Calculated properties

| Crystal | Space group | Case | observed | Method | Result |
|---|---|---|---|---|---|
| triclinic C10H4N2S2 | P-1 | - | volume 12.78 Å³/atom (173 K, diffraction) | HSE06+D3(BJ) | atomic volume 12 Å³ per atom |
| cubic MnPtNiIn | F-43m | under an applied pressure of 4 GPa | - | DFT (PBEsol) | atomic volume 14 Å³ per atom |
| rhombohedral Pb5SnZnSe7 | R3m | - | - | DFT (r2SCAN) | lattice constant a 4.253 Å; c 74.60 Å; mass density 7.556 g/cm³; average nearest-neighbor distance 2.916 Å; shortest Zn–neighbor distance in the first coordination shell 2.665 Å; maximum distance from Zn to its first-shell neighbors 2.996 Å |
| rhombohedral Pb7SSe5Te | R3m | +1.5% strain applied along the [0001] axis | - | GFN1-xTB (tight binding) | atomic volume 26 Å³ per atom |
| orthorhombic CaPdP | Pmc21 | - | - | DFT (PBEsol) | formation enthalpy -1.1 eV atom⁻¹ |
| trigonal Cs2NaMnH6 | P-3m1 | +1.5% (0001) biaxial strain | - | AM05 | net spin moment 0.2 μB/atom |
| YAuPb | P63/mmc | on the lattice of YCuPb | - | HSE12s+SOC | calculated band gap 0.0 eV |
| monoclinic CaH4O2Br2 | C2/m | - | - | DFT (PBEsol) | minimum optical phonon frequency ω_min at the Γ point (imaginary modes negative) 27.73 cm-1; relative permittivity εr (electronic contribution, averaged over directions) 2.549; direction-averaged n(0) 1.596 |